Computed values

orthorhombic B2NP (space group Pmn2_1)
functional: LDA (VWN)
calculated band gap: 0.28 eV

CaGeN (space group P4/nmm), +1% uniaxial strain along [001]
functional: LDA
calculated band gap: 0.00 eV

CuIn2PSe2 (space group I-4m2), at 8 GPa
functional: sX-LDA
calculated band gap: 1.20 eV

orthorhombic ordered Ti0.25Hf0.25Zr0.5 (space group Cmmm)
functional: optB86b-vdW
calculated band gap: 0.00 eV

trigonal Ba3GeSn2O9 (space group P-3m1), on the lattice of Ba3PbSn2O9
functional: GGA-PBEsol
calculated band gap: 0.00 eV

rhombohedral NiTiSi4 (space group R-3m), +1.5% uniaxial strain along [11-20]
functional: GGA-PBEsol
calculated band gap: 0.00 eV

tetragonal AlCu2BS4 (space group I-4), +1.6% biaxial strain in the (001) plane, other dimensions held
functional: HSE06
calculated band gap: 3.05 eV

black P, +1.5% shear strain between [100] and [001]
functional: HSE06+D3(BJ)
calculated band gap: 0.00 eV
measured: unstrained P (orthorhombic layered black phosphorus, Cmce): band gap = 0.3 eV (electrical measurements)

trigonal AlGa4YN6 (space group P3m1)
functional: HSE06
calculated band gap: 3.04 eV

YSc2In3Se6 (space group C2/m)
functional: WC
calculated band gap: 0.29 eV

BSe (space group P-3m1), on the lattice of BS
functional: HSE06+D3(BJ)
calculated band gap: 2.73 eV

monoclinic ordered InAs0.25P0.25Sb0.5 (space group Cm)
functional: r²SCAN+SOC
remark: doubtful: the gap is so narrow that the bands may be crossed or inverted
calculated band gap: 0.02 eV

GaCl (space group Cmcm), +1.6% uniaxial strain along [001]
functional: HSE06+D3(BJ)
remark: doubtful: it relaxed to a cell whose proportions differ from the given one's by over 8%
calculated band gap: 1.18 eV

Ca3MgRh4N4 (space group I-42m)
functional: GGA-PBEsol
calculated band gap: 0.00 eV

chalcopyrite AlAgSe2
functional: HISS
calculated band gap: 2.79 eV
measured: band gap = 2.55 eV (chalcopyrite)

rhombohedral TaLaCa2O6 (space group R-3), at 5 GPa
functional: r²SCAN+SOC
calculated band gap: 4.30 eV

orthorhombic HfGeO4 (space group Pmn2_1)
functional: r²SCAN+D3(BJ)
calculated band gap: 2.82 eV

monoclinic Al3InSc2N6 (space group Pm)
functional: GGA-PBEsol
calculated band gap: 1.39 eV

orthorhombic Cu2Ba (space group Cmmm)
functional: HSEsol
calculated band gap: 0.00 eV

Pb2CdSSe2 (space group Imm2)
functional: HSE06
calculated band gap: 0.92 eV

Au3Ag2In (space group P-6m2)
functional: MS-PBEl
calculated band gap: 0.00 eV

orthorhombic BiLiRb2 (space group Cmcm), +1% biaxial strain in the (001) plane
functional: vdW-DF-C09
remark: doubtful: the k-points may have missed a band edge, or a crossing of bands
calculated band gap: 0.39 eV

BiInO3 (space group Pna21), -1.2% biaxial strain in the (001) plane
functional: DD-r²SCANH
calculated band gap: 4.71 eV

orthorhombic LaGaO3 (space group Pnma), +4.5% shear strain between [001] and [010]
functional: DD-RSH-CAM
calculated band gap: 6.66 eV
measured: unstrained LaGaO3 (orthorhombic perovskite, Pnma): band gap = 4.4 eV